formula; symmetry; system; functional; remark; result; experiment
rhombohedral Ca2Al3Si; R-3m, rhombohedral; -; the RPA on the bulk modulus (on r²SCAN's orbitals); -; bulk modulus by the RPA 64 GPa; -
cryolite-type Na3CuF6; -; -; r²SCAN+U; -; volume 11.9 Å³ per atom; -
orthorhombic Y3Ni2Si2; Immm, orthorhombic; -; r2SCAN; -; "shear modulus 48 GPa; Young's modulus 124 GPa"; -
Ni3N; Pm-3m; -; r2SCAN; -; bulk modulus 180 GPa; -
orthorhombic YAlTe3; Ama2, orthorhombic; -; r²SCAN+rVV10; -; "density 4.58 g/cm³; energy above competing phases 38 meV/atom; cohesive energy 4.19 eV/atom"; -
cubic Cu3Ni4ScO12; Im-3, cubic; -; r2SCAN; -; bulk modulus 233 GPa; -
triclinic CsHPO3F; P-1, triclinic; -; diffusion Monte Carlo on cohesion (with LDA's fixed nodes, against r²SCAN); -; correction by diffusion Monte Carlo to the cohesive energy -0.01 eV per atom; -
Mg2VN3; Cmc21; -; r²SCANh; -; magnetic moment 0.00 μB per atom; -
Mn5CuGa4; P4/mmm; -; r2SCAN; -; formation energy -0.18 eV per atom; -
monoclinic Sc5Co2; C2/c, monoclinic; -; r2SCAN; -; volume 19.6 Å³ per atom; -
cubic TaCr; Pm-3m, cubic; -; r2SCAN; the magnetic order is undecided; "largest atomic moment 1.12 μB; magnetisation 0.32 T; size of the spin polarisation at Fermi level 69 %; lead of parallel spins over the best other order 0.9 meV per magnetic atom"; -
tetragonal Ti2NbPd; P4/mmm, tetragonal; -; r2SCAN; -; "shear modulus 53 GPa; Young's modulus 143 GPa"; -
Hf2Fe3Si; P63/mmc; (21-30) surface; r²SCAN+rVV10; -; work function 4.08 eV; -
hexagonal SrIr2Al3; P6/mmm, hexagonal; -; r2SCAN; -; magnetic moment 0.00 μB per atom; -
(11-26)-oriented rhombohedral LiMgH3 surface; R3c, rhombohedral; -; r2SCAN; -; surface energy 0.65 J/m²; -
YCu4Al8; I4/mmm; -; r2SCAN; -; magnetic moment 0.00 μB per atom; -
rhombohedral FeCo4Al3; R-3m, rhombohedral; -; r2SCAN; -; "shear modulus 107 GPa; Young's modulus 270 GPa"; -
(102)-oriented tetragonal Ru3Si surface; P4/mmm, tetragonal; -; r2SCAN; -; surface energy 2.23 J/m²; -
beta-FeB; -; -; r²SCAN+DMFT at 600 K with a fixed double counting; -; magnetic ions' share of the states at the poorer edge of the gap by DMFT, taken as 0 if there is no gap or a wide band sets it 0.00 %; -
LaPtGe; I41md; -; r2SCAN; -; formation energy -1.21 eV per atom; -
PrTiN2; R-3m; -; r2SCAN; -; volume 12.9 Å³ per atom; -
(01-12)-oriented rhombohedral PdAu surface; R-3m, rhombohedral; -; r2SCAN; -; surface energy 1.21 J/m²; -
(01-15)-oriented rhombohedral Sr3Sc4O9 surface; R3, rhombohedral; -; r2SCAN; -; surface energy 1.19 J/m²; -
delafossite AgInO2; R-3m, rhombohedral; -; r²SCAN+rVV10; -; calculated band gap 0.72 eV; band gap = 2.0 eV
(101)-oriented defect chalcopyrite CdGa2Te4 surface; I-4, tetragonal; -; r²SCAN+rVV10; may be polar; surface energy 0.54 J/m²; -
trigonal Mn5Al; P-3m1, trigonal; -; r2SCAN; -; "shear modulus 57 GPa; Young's modulus 138 GPa"; -
L10 NiPt; -; -; r2SCAN; -; "largest atomic moment 0.97 μB; magnetisation 0.57 T; size of the spin polarisation at Fermi level 61 %; lead of parallel spins over the best other order 37.4 meV per magnetic atom"; Ni0.5Pt0.5 (alloy, Fm-3m): ordered moment = 0.28 μB (for Ni, magnetic diffuse neutron scattering), saturation moment per atom = 0.22 μB (average moment per atom)
cubic Ca3AsN; Pm-3m, cubic; -; time-dependent r²SCAN; -; main peak of electron energy loss by TDDFT 14.1 eV; -
tetragonal Li2CaSiSe4; I-42m, tetragonal; -; HSE06; -; calculated band gap 2.72 eV; -
AgMgF3; R-3c; -; r2SCAN; -; volume 11.9 Å³ per atom; -
Hf3Ni4As4; Pm; temperature: 300; Boltzmann equation in r²SCAN; "without scattering by electrons; metallic, and in good metals electrons carry most of the heat; the lattice part leaves out scattering by electrons, so may be too high"; "mean lattice thermal conductivity at 300 K by the Boltzmann equation in r2SCAN 4.55 W/(m K); lattice thermal conductivity in its worst direction at 300 K by the Boltzmann equation in r2SCAN 3.60 W/(m K); ratio of the best direction's lattice thermal conductivity to the worst's at 300 K by the Boltzmann equation in r2SCAN 1.52"; -
monoclinic NaGaH3; P2_1/c, monoclinic; -; r2SCAN; -; volume 14.2 Å³ per atom; -